Within PET-OMat-S (machine-learned potential), Al1 Ga2 In5 Te8 [C2] (remark: doubtful: the cell and its end members may not have kept one structure) is found to have an energy of mixing from In5Ga3Te8 and In5Al3Te8 in the C2 structure of 34.18 meV/atom. Within DFT-HSE06, a sheet of Sb2 Te3 [R-3m] (layer count 2) is found to have an electron affinity of 4.13 eV. ordered Ba0.5Sr0.5F2 (100) [P4/nmm] (4.2 Å thick) was studied in DFT-r2SCAN, where its ionization energy equals 7.24 eV. A neutral Al monovacancy (6-fold site) in Al1 Ga1 O3 [Cm] (30-site supercell, all Δμ = 0 relative to the elemental phases) was studied in MACE-MPA-0 (machine-learned potential), where its formation energy equals 12.57 eV. Within PET-OMAD-S (machine-learned potential), ordered InAs0.8Sb0.2 [R3m] is found to have a formation energy of -0.16 eV per atom. Within DFT-PBE, a neutral Al monovacancy (site 5 of 5) in Al5 Ga1 In2 N8 [P3m1] (48-atom simulation cell) (remark: doubtful: the moment doesn't fit the electron count, so bands are partly filled on this k-mesh) is found to have a net spin moment of the cell of 2.794 μB and a largest spin moment on one atom of 0.443 μB. Within PET-OMat-S (machine-learned potential), the (10-11) surface of CaAl2Si2-type BaCd2As2 [P-3m1] (7.1 Å film) is found to have a surface energy of 0.28 J/m². A neutral Sc-on-In antisite defect in Al1 Ga1 In1 N4 Sc1 [P2/m] (32-site supercell, all Δμ = 0 relative to the elemental phases) was studied in PET-OMat-S (machine-learned potential), where its formation energy equals -4.65 eV. B4 Os1 Ru1 (110) [Pmm2] (4.9 Å thick) was studied in DFT-PBE, where its density of states within about 0.2 eV of the Fermi level equals 0.392 states/eV per atom. A (11-20) film of Cl1 H1 Na2 (parent-cubic {110} orientation, thickness of about 7 Å, with replacement of the outermost chlorine by iodine) was studied in DFT-PBE, where its ionization energy equals 5.31 eV. Within DFT (LDA), Nb1 S1 Se3 Sn1 [Pm] is found to have a density of states within about 0.4 eV of the Fermi level of 0.382 states/eV per atom. Experiment gives WTe2 (1T' monolayer, Pmn21) a band gap of 0.06 eV (monolayer, film, ARPES). A sheet of WTe2 [Pmn21] (2 layers) was studied in DFT-r2SCAN, where its calculated band gap equals 0.00 eV. Within DFT-PBEsol, a neutral Sb monovacancy (next to 1 Al and 3 Ga) in ordered Ga0.5Al0.5Sb [R3m] (28-site supercell, all Δμ = 0 relative to the elemental phases) (remark: doubtful: it includes the strain energy of another functional's geometry) is found to have a formation energy of 3.17 eV. ordered Ge0.7Si0.3 [R3m] was studied in DFT-PBE, where its lattice constant a equals 4.004 Å and its lattice constant c equals 49.01 Å. In the lab, C2 Ca1 (α) shows a formation enthalpy of -62.8 kJ/mol, or -0.217 eV/atom (298 K). C2 Ca1 [Cmcm] was studied in SevenNet-l3i5 (machine-learned potential), where its formation energy equals -0.07 eV per atom. Within DFT-PBEsol, As2 Co1 Ni1 [Pmma] is found to have a volume of 13.6 Å³ per atom. Measurements on Sb2 Se1 Te2 (alloy, R-3m) find a band gap of 0.38 eV (4.2 K, infrared transmission). Sb2 Se1 Te2 [Pm] was studied in DFT-HSE06, where its calculated smallest direct gap equals 0.569 eV. Neutral interstitial B in Si2 Ta1 [Fddd] (36-atom simulation cell) was studied in DFT-PBE, where its largest shift of a host atom equals 0.328 Å. Au7 Cs4 Sn2 [R-3m] was studied in LAK (remark: doubtful: it includes the strain energy of another functional's geometry), where its formation energy equals -0.52 eV per atom. Within revPBE, lonsdaleite Ge (11-20) (film thickness: 16.2 Å, termination: H) is found to have an electron affinity of 3.80 eV. Within rev-vdW-DF2, a sheet of ordered Sn0.5Ge0.5S [Pmc21] (layer count 1) is found to have a formation energy of -0.35 eV per atom. In the lab, I2 Pb1 (R-3m) shows a band gap of 2.8 eV (film, 2 layers, scanning tunnelling spectroscopy). A sheet of I2 Pb1 [Cmce] (layer count 1) was studied in rSCAN, where its calculated band gap equals 2.94 eV. A sheet of Bi1 Sb1 Te3 [P2/m] (layer count 2) was studied in DFT-HSE06, where its ionization energy equals 4.96 eV. Within DFT-PBEsol, a neutral Se monovacancy in ordered CdSe0.5S0.5 [P-4m2] (32-site supercell, all Δμ = 0 relative to the elemental phases) is found to have a formation energy of 2.69 eV.